DFT results

formula, space group, case, functional, remark, highest optical phonon frequency at Γ [1/cm], observed
Ga3AlP4, P-4m2, -, DFT-PBEsol, without LO-TO splitting, 451, -
BaSrZr2O6, Amm2, -, SevenNet-0+D3(BJ) (machine-learned potential), without LO-TO splitting, 758, -
NiNbO4, P2/c, -, CHGNet 0.3.0 (machine-learned potential), without LO-TO splitting, 557, -
SiGe, Ama2, -1% uniaxial strain along [010], MACE-MPA-0 (machine-learned potential), without LO-TO splitting, 400, "Si0.5Ge0.5 (diamond-type random alloy, Fd-3m): highest zone-centre phonon 490 cm⁻¹ (film, 300 K, Raman scattering)"
GeHfN2, R-3m, -, SevenNet-l3i5 (machine-learned potential), without LO-TO splitting, 507, -
HfWC, P3m1, -, DFT-PBEsol, without LO-TO splitting, 654, -
Zr2Nb3N5, R-3m, -, PET-MAD-S 1.6 (machine-learned potential), without LO-TO splitting, 502, -
Ga4As3P, P-43m, on the lattice of In4As3P, GFN1-xTB (tight binding), without LO-TO splitting, 219, -
spinel zinc thiochromite, -, -1% uniaxial strain along [001], PET-OMat-S (machine-learned potential), without LO-TO splitting, 370, -
CsSc2P2, I4/mmm, -, MACE-MPA-0 (machine-learned potential), doubtful: it relaxed to a cell whose proportions differ from the given one's by over 8%; without LO-TO splitting, 233, -
TaNbN, P4/nmm, -, DFT-PBE, without LO-TO splitting, 554, -
Al2PAs, P3m1, -, DFT-PBE, without LO-TO splitting, 404, -
Pt3Au, Pm-3m, -, MACE-MPA-0 (machine-learned potential), without LO-TO splitting, 163, -
Na2HCl, R-3m, "+1% biaxial strain in the (10-10) plane, other dimensions held", PBEsol+D3(BJ), without LO-TO splitting, 685, -
Ru4GeSi3, R3, +3.6% biaxial strain in the (11-20) plane, PET-MAD-S 1.6+D3(BJ) (machine-learned potential), without LO-TO splitting, 409, -
K2ClBr, R-3m, +0.75% biaxial strain in the (0001) plane, PET-OMat-S (machine-learned potential), without LO-TO splitting, 137, -
RhIrO4, Cmmm, -, DFT-PBE, without LO-TO splitting, 719, -
SnMoS2Se2, P-6m2, "+3% biaxial strain in the (0001) plane, other dimensions held", DFT (LDA), without LO-TO splitting, 348, -
CsCl-type MgAu, -, -, PET-MAD-S 1.6 (machine-learned potential), without LO-TO splitting, 197, -
GaAlO3, R-3, -, DFT-PBEsol, without LO-TO splitting, 703, -
HfSSe, C2/m, -, r2SCAN+rVV10, without LO-TO splitting, 315, -
RuNbO4, Cmmm, -, MACE-MPA-0 (machine-learned potential), without LO-TO splitting, 608, -
Ba2HfMnO6, P4/mmm, -, PET-OMat-S (machine-learned potential), not the ground state; without LO-TO splitting, 632, -
WMoS4, P-6m2, -3% biaxial strain in the (0001) plane, PBE+D3(BJ), without LO-TO splitting, 478, -
osbornite (titanium nitride), -, -, SevenNet-0 (machine-learned potential), without LO-TO splitting, 491, -
dhcp cobalt, -, -, DFT-PBEsol, without LO-TO splitting, 256, -
ScH2Cl, P6/mmm, -, DFT-PBEsol, without LO-TO splitting, 1355, -
theta-aluminum oxide, C2/m, +3.38% shear strain between [001] and [010], DFT-PBE, without LO-TO splitting, 804, "unstrained Al2O3 (corundum, R-3c): highest zone-centre phonon 751 cm⁻¹ (ceramic, Raman backscattering)"
InGaSe2, -, "sheet, -1% uniaxial strain along a shortest lattice vector", PET-OMat-S+D3(BJ) (machine-learned potential), without LO-TO splitting, 264, -
3C-SiC, F-43m, "+3% uniaxial strain along [110], other dimensions held", DFT-PBE, without LO-TO splitting, 769, "unstrained SiC (3C (zinc blende), F-43m): highest zone-centre phonon 797.5 cm⁻¹ (292 K, FTIR reflectance)"
LaScTa2O8, P2, -, SevenNet-l3i5+D3(BJ) (machine-learned potential), without LO-TO splitting, 792, -
Ni2NCl, P-4m2, -, PET-OMAD-S (machine-learned potential), without LO-TO splitting, 718, -